Computed values

Within r2SCAN+D3(BJ), hexagonal Sb₂Te (space group P-3m1) is found to have a lattice parameter a of 4.307 Å and a cell parameter along the c axis of 17.77 Å. Measurements on it find a = 4.25, c = 17.58 Å.
Within r²SCAN, O-site Cl (Cl_{O}) in hexagonal Ca₃BSbO₃ (space group P6₃/mmc) (site fraction 1/18) is found to have a lattice parameter a of 5.182 Å, a cell parameter along the c axis of 12.78 Å, an avg. dopant–NN distance of 1.858 Å and a per-atom volume change ΔV/V0 of 2.183 %.
Within r²SCAN, Mo-site Ta (Ta_{Mo}) in tetragonal MoGe₂ (site fraction 1/9) is found to have a lattice parameter a of 3.325 Å, a cell parameter along the c axis of 8.225 Å, an average distance from the dopant site to its 10 nearest neighbors of 2.733 Å and a per-atom volume change ΔV/V0 of 0.796 %.
tetragonal Na₄OI₂ (space group I4/mmm) was studied in r²SCAN, where its lattice parameter a equals 4.642 Å and its cell parameter along the c axis equals 15.94 Å. In experiments on Na4OI2 (I4/mmm), a = 4.655, c = 15.94 Å (anti-K2NiF4 type).
Zr-site Ti (Ti_{Zr}) in trigonal Zr₂C (space group P-3m1) (25% Ti substitution) was studied in r²SCAN, where its lattice parameter a equals 3.273 Å, its cell parameter along the c axis equals 5.323 Å, its average distance from the dopant site to its 3 nearest neighbors equals 2.164 Å and its per-atom volume change ΔV/V0 equals -5.801 %.
MnPtCu2 (space group P4/mmm) was studied in r²SCAN, where its lattice parameter a equals 3.762 Å and its cell parameter along the c axis equals 3.749 Å.
Al-site Si (Si_{Al}) (3-fold site) in trigonal Ga₂AlN₂As (space group P3m1) (site fraction 1/6) was studied in r²SCAN, where its lattice parameter a equals 3.411 Å, its cell parameter along the c axis equals 17.05 Å, its average distance from the dopant site to its 3 nearest neighbors equals 1.883 Å and its per-atom volume change ΔV/V0 equals 0.007 %.
W-site In (In_{W}) in scheelite-type BaWO₄ (space group I4₁/a) (site fraction 1/8) was studied in r²SCAN, where its lattice parameter a equals 5.679 Å, its cell parameter along the c axis equals 12.71 Å, its average distance from the dopant site to its 4 nearest neighbors equals 2.048 Å and its per-atom volume change ΔV/V0 equals 1.441 %.
Within r²SCAN, Se-site S (S_{Se}) (site 1 of 3) in monoclinic Be₂ZnSe₃ (space group Cc) (site fraction 1/18) is found to have a lattice parameter a of 6.498 Å, a cell length b of 11.29 Å, a cell parameter along the c axis of 6.492 Å, an average distance from the dopant site to its 4 nearest neighbors of 2.235 Å and a per-atom volume change ΔV/V0 of -0.879 %.
Within r²SCAN, Zn-site Cd (Cd_{Zn}) (site 1 of 4) in tetragonal Ir₂AgZn₉ (space group P4/mmm) (site fraction 1/36) is found to have a lattice parameter a of 3.841 Å, a cell parameter along the c axis of 11.49 Å, an average distance from the dopant site to its 12 nearest neighbors of 2.825 Å and a per-atom volume change ΔV/V0 of 1.041 %.
Ta-site Au (Au_{Ta}) in M'-LuTaO₄ (site fraction 1/4) was studied in r²SCAN, where its lattice parameter a equals 5.034 Å, its cell length b equals 5.547 Å, its cell parameter along the c axis equals 5.287 Å, its average distance from the dopant site to its 6 nearest neighbors equals 2.013 Å and its per-atom volume change ΔV/V0 equals 2.382 %.
monoclinic Cd₃Hg₂SeTe₄ (space group Cm) was studied in PBEsol, where its lattice parameter a equals 7.849 Å, its cell length b equals 4.553 Å, its cell parameter along the c axis equals 18.69 Å, its crystallographic density Dx equals 6.666 g cm⁻³, its mean nearest-neighbour (NN) spacing equals 2.758 Å and its Hg–neighbour distance averaged over the 4 closest atoms equals 2.805 Å.
Within r²SCAN, monoclinic Ta₂W₂MoRu₅ (space group P2/m) is found to have a lattice parameter a of 6.916 Å, a cell length b of 2.968 Å and a cell parameter along the c axis of 7.462 Å.
Within r²SCAN, Te-site Sb (Sb_{Te}) (4-fold site) in monoclinic Sc₄GeTe₄ (space group C2/m) (site fraction 1/24) is found to have a lattice parameter a of 13.71 Å, a cell length b of 4.074 Å, a cell parameter along the c axis of 10.07 Å, an average distance from the dopant site to its 4 nearest neighbors of 2.870 Å and a per-atom volume change ΔV/V0 of -0.099 %.
Within r²SCAN, tetragonal YZr₄N₄ (space group I4/m) is found to have a lattice parameter a of 7.426 Å and a cell parameter along the c axis of 4.573 Å.
Within r²SCAN, tetragonal YbNi₂B₂C (space group I4/mmm) is found to have a lattice parameter a of 3.496 Å and a cell parameter along the c axis of 10.35 Å. Measurements on YbNi2B2C (I4/mmm) find a = 3.478 Å (298 K).
Within r²SCAN, hexagonal Hf₃AlN₂ (space group P6₃/mmc) is found to have a lattice parameter a of 3.171 Å and a cell parameter along the c axis of 19.62 Å.
Within r²SCAN, boron-site zinc in CuBC4N4 (space group P-43m) (site fraction 1/4) is found to have a lattice parameter a of 5.506 Å, an average distance from the dopant site to its 4 nearest neighbors of 1.980 Å and a per-atom volume change ΔV/V0 of 6.800 %.
Within r²SCAN, I substituting for Te (site 1 of 2) in Sc8Bi3AsTe4 (space group R-3m) (1 in 8) is found to have a lattice parameter a of 8.351 Å, a cell parameter along the c axis of 20.49 Å, an average distance from the dopant site to its 6 nearest neighbors of 3.335 Å and a per-atom volume change ΔV/V0 of 0.906 %.
Within r²SCAN, O-site F (F_{O}) (site 2 of 3) in monoclinic WPO₅ (space group C2/c) (site fraction 1/20) is found to have a lattice parameter a of 7.022 Å, a cell length b of 8.057 Å, a cell parameter along the c axis of 7.270 Å, an avg. dopant–NN distance of 1.631 Å and a per-atom volume change ΔV/V0 of 1.830 %.
Within r²SCAN, As substituting for Ge in Co6SiGe2 (space group P-62m) (1 in 6) is found to have a lattice parameter a of 6.598 Å, a cell parameter along the c axis of 2.708 Å, an average distance from the dopant site to its 11 nearest neighbors of 2.500 Å and a per-atom volume change ΔV/V0 of -0.146 %.
A (10-11) film of Ba₄Au₃ (~9 Å thick) was studied in PBEsol, where its lattice parameter a equals 5.518 Å, its cell length b equals 18.50 Å, its mean nearest-neighbour (NN) spacing equals 3.200 Å and its vertical height h between the lowest and highest atoms equals 8.274 Å.
Within r²SCAN, tetragonal CuTi₄InSe₈ (space group I-4m2) is found to have a lattice parameter a of 7.601 Å and a cell parameter along the c axis of 10.75 Å.
Within PBEsol, a (100) film of Rb₂NiSb₂ (≈7-Å-thick layer, indices in the ordered crystal's lattice basis) is found to have a lattice parameter a of 6.293 Å, a cell length b of 14.27 Å, a mean nearest-neighbour (NN) spacing of 2.861 Å and a vertical height h between the lowest and highest atoms of 5.390 Å.
Within PBEsol, tetragonal EuTa₂O₆ (space group P4/mmm) is found to have a lattice parameter a of 3.926 Å and a cell parameter along the c axis of 7.926 Å.
Within r2SCAN+D3(BJ), Ta-site Sn (Sn_{Ta}) in 1T-TaS₂ (site fraction 1/18) is found to have a lattice parameter a of 3.394 Å, a cell parameter along the c axis of 5.888 Å, an average distance from the dopant site to its 6 nearest neighbors of 2.525 Å and a per-atom volume change ΔV/V0 of 1.187 %.
Pt-site Mn (Mn_{Pt}) in monoclinic PtNiCu₂Al₆ (space group Cm) (site fraction 1/4) was studied in r²SCAN, where its lattice parameter a equals 12.21 Å, its cell length b equals 4.125 Å, its cell parameter along the c axis equals 7.142 Å, its average distance from the dopant site to its 11 nearest neighbors equals 2.543 Å and its per-atom volume change ΔV/V0 equals -0.816 %.
Co substituting for Ir (site 2 of 2) in V3MnIr4 (space group Cmmm) (1 in 16) was studied in PBEsol (remark: doubtful), where its lattice parameter a equals 7.203 Å, its cell length b equals 7.652 Å, its cell parameter along the c axis equals 3.811 Å, its average distance from the dopant site to its 12 nearest neighbors equals 2.603 Å and its per-atom volume change ΔV/V0 equals -1.000 %.
Within r²SCAN, Si-site Fe (Fe_{Si}) in chalcopyrite ZnSiAs₂ (space group I-42d) (site fraction 1/8) is found to have a lattice parameter a of 5.592 Å, a cell parameter along the c axis of 11.01 Å, an average distance from the dopant site to its 4 nearest neighbors of 2.393 Å and a per-atom volume change ΔV/V0 of 0.214 %.
Si-site Al (Al_{Si}) in tetragonal CaRuPtSi₂ (space group I-4m2) (site fraction 1/10) was studied in r²SCAN, where its lattice parameter a equals 4.113 Å, its cell parameter along the c axis equals 10.06 Å, its average distance from the dopant site to its 5 nearest neighbors equals 2.485 Å and its per-atom volume change ΔV/V0 equals 1.047 %.
Within PBEsol, tetragonal VIr is found to have a lattice parameter a of 2.718 Å and a cell parameter along the c axis of 3.641 Å. Experimentally, VIr (P4/mmm) has a = 2.77, c = 3.651 Å (diffraction).
Cu-site Ga (Ga_{Cu}) in rhombohedral LaCuO₃ (site fraction 1/8) was studied in r²SCAN, where its lattice parameter a equals 5.493 Å, its cell parameter along the c axis equals 13.21 Å, its average distance from the dopant site to its 6 nearest neighbors equals 1.961 Å and its per-atom volume change ΔV/V0 equals 0.455 %.